Mg2CdAsCl3 [P4/mmm] | HSE06+D3(BJ) | calculated Eg (direct): 1.675 eV
titanium dioxide(B) | r2SCAN meta-GGA | calculated Eg (direct): 3.554 eV; vs experiment: TiO2 (anatase, I41/amd): smallest direct gap 3.5 eV
cubic cesium lead chloride | HSE06@PBE | calculated Eg (direct): 2.908 eV
tetragonal Ba3ZrTi2O9 [No. 123], -3.6% biaxial strain parallel to (001), zero out-of-plane strain | DFT (PBEsol) | calculated Eg (direct): 1.949 eV
trigonal Ge3Si [No. 156], -2.25% biaxial strain parallel to (0001), zero out-of-plane strain | DFT (PBE) (remark: doubtful: the gap is so narrow that the bands may be crossed or inverted) | calculated Eg (direct): 0.131 eV
monoclinic W2Mo2S7Se [No. 8], +0.5% axial strain in the [001] direction | PBE+D3(BJ) | calculated Eg (direct): 1.417 eV
orthorhombic tridymite (SiO2) [C2221], +2% biaxial strain in the (001) plane | HSE06@PBE | calculated Eg (direct): 7.332 eV; vs experiment: unstrained SiO2 (P42/mnm): optical gap 8.75 eV (single crystal, 290 K, optical absorption threshold)
orthorhombic diphosphorus triselenide [No. 62] | HSE06@PBE | calculated Eg (direct): 1.226 eV